Computed values

(110)-oriented cubic intermetallic TaMn surface [Pm-3m], 10.7 Å film
functional: DFT (LDA)
vacuum work function: 4.89 eV

PbFe2P4O14 [P-1]
functional: DFT-HSE06
remark: not the ground state
computed largest energy gap near the Fermi level: 3.744 eV
computed E_LUMO − E_HOMO: 3.744 eV
maximum local spin moment: 4.242 μB

PdNi2InSb [P3m1]
functional: HSE12s
mean density of states in a window of roughly ±0.4 eV centred on EF: 0.381 states/eV per atom

(110)-oriented monoclinic intermetallic Lu5Ir2 surface [C2/c], 11.6 Å film
functional: DFT-r2SCAN
vacuum work function: 3.18 eV

TaPt [P4/mmm]
functional: EAM (force field)
remark: doubtful: it relaxed to a cell whose proportions differ from the given one's by over 8%
elastic tensor component C11: 350.8 GPa
elastic tensor component C12: 91.95 GPa
elastic tensor component C13: 151.4 GPa
elastic tensor component C33: 243.7 GPa
elastic tensor component C44: 40.60 GPa

tetragonal Sr2Cu6As5 (strontium copper arsenide) [I4/mmm]
functional: DFT-r2SCAN
length of lattice vector a: 4.213 angstrom
cell parameter along the c axis: 26.21 angstrom

cubic Hf6Al2N (hafnium aluminum nitride) [Fm-3m], (111) face, 20.1 Å film
functional: DFT-PBEsol
mean density of states in a window of roughly ±0.2 eV centred on EF: 0.960 states/eV per atom

tetragonal Cs2CuAuI6 (cesium copper gold iodide) [I4/mmm], (100) face, 4.0 Å film
functional: DFT-r2SCAN
VBM depth below vacuum: 5.17 eV

cubic intermetallic BaSrPdAg [F-43m]
functional: PET-OMAD-S (machine-learned potential)
minimum optical phonon frequency ω_min at the Γ point (imaginary modes negative): 50.00 cm-1

tetragonal intermetallic Pd2Au16In9 [I4mm], close pair
functional: DFT-PBEsol
mean density of states in a window of roughly ±0.4 eV centred on EF: 0.326 states/eV per atom
energy of the pair relative to the two isolated defects: -0.004 eV

orthorhombic Ga2InP2As [Imm2]
functional: DFT-HSE06
atomic volume: 22.9 Å^3/atom

Ca3SnSe4, (110) film, about 12 Å thick ({100} on the underlying cubic axes), with Mg for the outermost Ca
functional: HISS
EA: 3.34 eV

Ba3Mg2Zn [P4/mmm], Cd substituting for Zn, 1 in 4
functional: DFT-r2SCAN
ΔE_sub: -0.38 eV

monoclinic KH3Cu2Se2O10 [C2/m], neutral V_H defect (2-fold site), 36-atom cell
functional: r²SCAN+D3(BJ)
maximum local spin moment: 0.811 μB

cubic BAs, Cr_B defect, 1 in 27
functional: r²SCAN+rVV10
total spin magnetic moment of the cell: 3 μB
maximum local spin moment: 2.803 μB

Mg2La3Au3Sn [Amm2], Ag substituting for Mg, 1 in 8
functional: BEEF-vdW
remark: doubtful: it includes the strain energy of another functional's geometry
ΔE_sub: 0.35 eV

triclinic Pb7Bi4Se13 (lead bismuth selenide) [P-1], neutral V_Se defect (site 7 of 7), 48-atom cell
functional: DD-r²SCANH
computed largest energy gap near the Fermi level: 0.617 eV
computed E_LUMO − E_HOMO: 0.617 eV
measured: undoped Pb7Bi4Se13 (C2/m): optical gap = 0.23 eV (at an unstated temperature, by diffuse reflectance)

(110)-oriented orthorhombic intermetallic BaHg2 surface [Imma], 10.8 Å film
functional: DFT (LDA)
mean density of states in a window of roughly ±0.2 eV centred on EF: 0.775 states/eV per atom

(0001)-oriented rhombohedral intermetallic Ti2VMo2 surface [R-3m], 9.0 Å film
functional: GAM
mean density of states in a window of roughly ±0.2 eV centred on EF: 1.288 states/eV per atom

MgTiTa [P4/nmm], (110) surface, 9.2 Å film
functional: r²SCAN+SOC
vacuum work function: 4.17 eV

CsK2At3 [P-3m1], (10-10) surface, 4.5 Å film
functional: DFT-r2SCAN
surface energy σ: 0.20 J/m2

orthorhombic VW2Si6 (vanadium tungsten silicide) [C222]
functional: PET-OMAD-S (machine-learned potential)
minimum optical phonon frequency ω_min at the Γ point (imaginary modes negative): 147.7 cm-1

(001)-oriented tetragonal intermetallic Ir8Pd surface [I4/mmm], 3.8 Å film
functional: DFT-r2SCAN
mean density of states in a window of roughly ±0.2 eV centred on EF: 1.824 states/eV per atom

tetragonal CuSrSeF [P4/nmm], Na_Sr defect, 25% Na
functional: TPSSh
computed E_LUMO − E_HOMO: 0.000 eV

tetragonal LaCuCoP2 (lanthanum copper cobalt phosphide) [I-4m2]
functional: BLYP
mean density of states in a window of roughly ±0.2 eV centred on EF: 0.618 states/eV per atom

HfGeO4 [I41/a], Ti substituting for Hf, 1 in 4
functional: r²SCAN+D3(BJ)-ATM
computed largest energy gap near the Fermi level: 3.026 eV
computed E_LUMO − E_HOMO: 3.026 eV

orthorhombic NaNb3O8 (sodium niobium oxide) [Ibam], W_Nb defect (8-fold site), 1 in 6
functional: DFT-HSE06
computed largest energy gap near the Fermi level: 2.589 eV
computed E_LUMO − E_HOMO: 1.222 eV
total spin magnetic moment of the cell: 1 μB
maximum local spin moment: 0.735 μB

(001)-oriented tetragonal Ba2GeO4 surface [I4/mmm], 19.4 Å film
functional: DFT-PBEsol
surface energy σ: 0.36 J/m2

orthorhombic Te2SeO7 [Pmn21], atomically thin sheet, 1 layer
functional: HSE06+D3(BJ)
VBM depth below vacuum: 9.14 eV

rhombohedral HgCd6S5Se2 [R3m], neutral V_Se defect (next to 1 Cd and 3 Hg), 42-atom cell, from the pure elements
functional: DFT-PBEsol
defect formation energy: 1.53 eV

Zn5Se2Te3 [Imm2], (100) surface, 6.3 Å film
functional: HSE12+SOC
EA: 3.22 eV

VSn2 [P6222]
functional: PET-OMat-S (machine-learned potential)
VRH shear modulus G: 49.39 GPa
modulus of elasticity (Hill average): 123.3 GPa
elastic tensor component C11: 133.2 GPa
elastic tensor component C12: 39.82 GPa
elastic tensor component C13: 56.10 GPa
elastic tensor component C33: 174.8 GPa